DFT results

Q: What does r2SCAN give for BaB2C6 (Fmm2, #42)?
A: The cell volume per atom is 13.4 Å³ per atom.

Q: What does r²SCAN with spin-orbit coupling give for RbHf2AsS3 (Cm, #8)?
A: The uniaxial spin fraction at the CB edge (r2SCAN) is 100 %, the CBM spin splitting (r2SCAN) is 7 meV, the r²SCAN VB-edge uniaxial spin fraction is 99 %, the VB-edge spin splitting Δ_v from r2SCAN is 20 meV and the Rashba parameter at the conduction band minimum (r2SCAN) is 0.39 eV Å.

Q: What does r2SCAN give for BaAl4 (I4/mmm, #139)?
A: The room-temperature resistivity is 24.3 μΩ cm.

Q: What does r2SCAN give for Li8B18O (P-3m1, #164)?
A: The E_f is -0.43 eV atom⁻¹.

In experiments on SrO (Fm-3m), the linear thermal expansion coefficient is 13.7 10⁻⁶/K (295 K, compiled room-temperature measurements).
Task: estimate the r2SCAN result for rock-salt SrO (Fm-3m).
Answer: α_V/3 at 300 K (r2SCAN, full QHA) 13.2 10⁻⁶/K, r2SCAN phonon-mode CTE compensation ratio −α_neg/α_pos at 300 K 0.0 % and mismatch between the r2SCAN mean linear thermal expansion coefficient at 300 K and 17 × 10⁻⁶ K⁻¹ 4.6 10⁻⁶/K

Task: estimate the rev-vdW-DF2 result for TaMoSe2S2 (P-6m2, #187).
Answer: E_f -0.91 eV atom⁻¹

Q: What does a relaxation time of 10 fs in r²SCAN with spin-orbit coupling give for NaGeAs (R3m, #160) (temperature: 300, doping: 20)?
A: The (S²σ)_max for electron doping (CRTA, τ = 10 fs, T = 300 K) is 15.1 μW/(cm K²) and the (S²σ)_max for hole doping (CRTA, τ = 10 fs, T = 300 K) is 14.9 μW/(cm K²).

Q: What does r2SCAN give for Ba3Ag2Ge2Te (R-3m, #166)?
A: The E_f is -0.84 eV atom⁻¹.